Simulation summary

DFT-PBEsol gives B1 MgS (ε_biax = +1% in the (001) plane) (remark: without LO-TO splitting) a highest phonon wavenumber at q = 0 (without LO–TO splitting) of 259 cm-1. In experiments on unstrained MgS (Fm-3m), the highest zone-centre phonon is 240 cm⁻¹ (infrared spectroscopy).
PET-OMAD-S (machine-learned potential) predicts that Sc4AlN5 [C2/m] (remark: without LO-TO splitting) has a highest phonon wavenumber at q = 0 (without LO–TO splitting) of 663 cm-1.
DFT (LDA) predicts that SrTiO2Se [Pmm2] (remark: without LO-TO splitting) has a highest phonon wavenumber at q = 0 (without LO–TO splitting) of 765 cm-1.
PW91 predicts that rutile-type MnF2 (ε_biax = +2.4% in the (001) plane) (remark: not the ground state; without LO-TO splitting) has a highest phonon wavenumber at q = 0 (without LO–TO splitting) of 437 cm-1. Experiment gives unstrained MnF2 (P42/mnm) a highest zone-centre phonon of 476 cm⁻¹ (polarized Raman scattering at room temperature).
SevenNet-l3i5 (machine-learned potential) gives WSi2 [Immm] (at the lattice parameters of TiSi2) (remark: without LO-TO splitting) a highest phonon wavenumber at q = 0 (without LO–TO splitting) of 412 cm-1. Experimentally, WSi2 (I4/mmm) has a highest zone-centre phonon of 450 cm⁻¹ (film, Raman scattering).
DFT-PBE predicts that TaMo [Cmmm] (shear strain of +1.2% between the [100] and [010] directions) (remark: without LO-TO splitting) has a highest phonon wavenumber at q = 0 (without LO–TO splitting) of 214 cm-1.
GFN1-xTB (tight binding) gives Ga5As4Sb [I-4m2] (remark: without LO-TO splitting) a highest phonon wavenumber at q = 0 (without LO–TO splitting) of 241 cm-1.
SevenNet-l3i5 (machine-learned potential) predicts that Mg2CdZnO4 [P4/mmm] (+3% biaxial strain in the (001) plane, other dimensions held) (remark: without LO-TO splitting) has a highest phonon wavenumber at q = 0 (without LO–TO splitting) of 517 cm-1.
MACE-MPA-0 (machine-learned potential) predicts that Cs2PdI6 [I4/mmm] (-1% biaxial strain in the (001) plane) (remark: without LO-TO splitting) has a highest phonon wavenumber at q = 0 (without LO–TO splitting) of 197 cm-1.
DFT-r2SCAN predicts that Al2PAs [P-4m2] (remark: without LO-TO splitting) has a highest phonon wavenumber at q = 0 (without LO–TO splitting) of 448 cm-1.
SevenNet-0+D3(BJ) (machine-learned potential) predicts that Pb3Zr2TiO9 [Pm] (remark: without LO-TO splitting) has a highest phonon wavenumber at q = 0 (without LO–TO splitting) of 718 cm-1.
PET-MAD-S 1.6 (machine-learned potential) predicts that In4Al4P4Sb3As [R3m] (ε_biax = +0.5% in the (0001) plane) (remark: without LO-TO splitting) has a highest phonon wavenumber at q = 0 (without LO–TO splitting) of 413 cm-1.
PET-OMat-S (machine-learned potential) gives δ-AuSn [P63/mmc] (+4.5% shear strain between [0001] and [11-20]) (remark: without LO-TO splitting) a highest phonon wavenumber at q = 0 (without LO–TO splitting) of 153 cm-1.
MACE-MPA-0 (machine-learned potential) gives Li2Cr2CS [P4mm] (remark: without LO-TO splitting) a highest phonon wavenumber at q = 0 (without LO–TO splitting) of 418 cm-1.
DFT-PBE predicts that NbTaN2 [P-3m1] (remark: without LO-TO splitting) has a highest phonon wavenumber at q = 0 (without LO–TO splitting) of 530 cm-1.
DFT-PBEsol gives CdHgSSe [R3m] (-0.5% axial strain in the [0001] direction) (remark: without LO-TO splitting) a highest phonon wavenumber at q = 0 (without LO–TO splitting) of 259 cm-1.